Cs2AgF4 (Cmce): theory against experiment

Curie temperature: measured: 15 K (roughly, by SQUID magnetometry, on a powder) | calculated: r2SCAN meta-GGA 16 K
Curie-Weiss temperature: measured: 30 K (from the paramagnetic susceptibility) | calculated: r2SCAN meta-GGA 82 K
Net moment: measured: 0.1286 μB (saturation moment per atom, saturation magnetization); 0.1143 μB (saturation moment per atom, K2NiF4-type layered perovskite, powder, 5 K, field-magnetization scan) | calculated: HSE06 hybrid DFT 0.143 μB/atom; AM05 0.143 μB/atom; DFT-LDA 0 μB/atom; r2SCANh 0.143 μB/atom; BLYP 0.143 μB/atom; MS2 0.143 μB/atom; r2SCAN+D4 0.143 μB/atom; DFT (PBE) 0.143 μB/atom; r2SCAN+rVV10 0.143 μB/atom; PBE0 0.143 μB/atom; LAK 0.143 μB/atom; BEEF-vdW 0.143 μB/atom; vdW-DF2 0.143 μB/atom; r2SCAN meta-GGA 0.143 μB/atom